orthorhombic Na₂MgF₄ (sodium magnesium fluoride) (space group Pbam)
functional: r²SCAN+rVV10
lowest optical vibration: 100 cm⁻¹
highest vibration at Γ, with the longitudinal shift: 584 cm⁻¹
total width of the hyperbolic ranges: 316 cm⁻¹
lowest polar vibration: 100 cm⁻¹

cubic potassium thioantimonate (space group I-43m)
functional: r²SCAN+rVV10
lowest optical vibration: 70 cm⁻¹
highest vibration at Γ, with the longitudinal shift: 378 cm⁻¹

monoclinic SnBiSe₂Br (space group C2/m)
functional: r²SCAN+rVV10
lowest optical vibration: 11 cm⁻¹
highest vibration at Γ, with the longitudinal shift: 179 cm⁻¹

tetragonal RbCdVSe₄ (rubidium cadmium vanadium selenide) (space group I-4)
functional: r²SCAN+rVV10
lowest optical vibration: 23 cm⁻¹
highest vibration at Γ, with the longitudinal shift: 376 cm⁻¹
frequency of Rb in step with its own copies: 60 cm⁻¹

monoclinic tantalum oxide dichloride (space group C2/m)
functional: r²SCAN+D4
lowest optical vibration: 64 cm⁻¹
highest vibration at Γ, with the longitudinal shift: 864 cm⁻¹
total width of the hyperbolic ranges: 589 cm⁻¹
lowest polar vibration: 93 cm⁻¹

Li4SeBr2 (space group R3m)
functional: r²SCAN+D4
lowest optical vibration: 30 cm⁻¹
highest vibration at Γ, with the longitudinal shift: 419 cm⁻¹
total width of the hyperbolic ranges: 126 cm⁻¹
lowest polar vibration: 30 cm⁻¹

tetragonal K₄Cu₁₂Se₁₁ (potassium copper selenide) (space group I-42m)
functional: r²SCAN+rVV10
lowest optical vibration: 37 cm⁻¹
highest vibration at Γ, without the longitudinal shift: 289 cm⁻¹
frequency of K in step with its own copies: 74 cm⁻¹

orthorhombic AlOsC₅N₅ (space group Imm2)
functional: r²SCAN+rVV10
lowest optical vibration: 66 cm⁻¹
highest vibration at Γ, with the longitudinal shift: 2251 cm⁻¹
total width of the hyperbolic ranges: 204 cm⁻¹
lowest polar vibration: 296 cm⁻¹

rhombohedral Pb₂TeSe (space group R-3m)
functional: r²SCAN+rVV10
lowest optical vibration: 37 cm⁻¹
highest vibration at Γ, with the longitudinal shift: 139 cm⁻¹

orthorhombic Cs₂SrCl₄ (cesium strontium chloride) (space group Pbam)
functional: r²SCAN+rVV10
lowest optical vibration: 27 cm⁻¹
top vibration frequency: 231 cm⁻¹

monoclinic PbSe₆Br₂ (space group C2/m)
functional: r²SCAN+rVV10
lowest optical vibration: 22 cm⁻¹
highest vibration at Γ, with the longitudinal shift: 257 cm⁻¹

hexagonal NaSnP (sodium tin phosphide) (space group P6₃mc)
functional: r²SCAN+rVV10
lowest optical vibration: 40 cm⁻¹
highest vibration at Γ, with the longitudinal shift: 326 cm⁻¹
frequency of Na in step with its own copies: 135 cm⁻¹

hexagonal lithium azide (space group P6/mmm)
functional: r²SCAN
lowest optical vibration: 23 cm⁻¹
highest vibration at Γ, without the longitudinal shift: 2159 cm⁻¹
root-mean-square frequency of the vibrations: 758 cm⁻¹
lab value: LiN3 (C2/m): highest zone-centre phonon 2092 cm⁻¹ (infrared-active asymmetric azide stretch)

rhombohedral ZnTiB₂O₆ (space group R-3)
functional: r²SCAN+rVV10
lowest optical vibration: 169 cm⁻¹
highest vibration at Γ, with the longitudinal shift: 1390 cm⁻¹
total width of the hyperbolic ranges: 521 cm⁻¹

YBi2O4I (space group P4/mmm)
functional: r²SCAN+rVV10
lowest optical vibration: 60 cm⁻¹
highest vibration at Γ, with the longitudinal shift: 538 cm⁻¹
total width of the hyperbolic ranges: 225 cm⁻¹

monoclinic NaBi₅S₈ (sodium bismuth sulfide) (space group C2/m)
functional: r²SCAN+rVV10
lowest optical vibration: 20 cm⁻¹
highest vibration at Γ, with the longitudinal shift: 326 cm⁻¹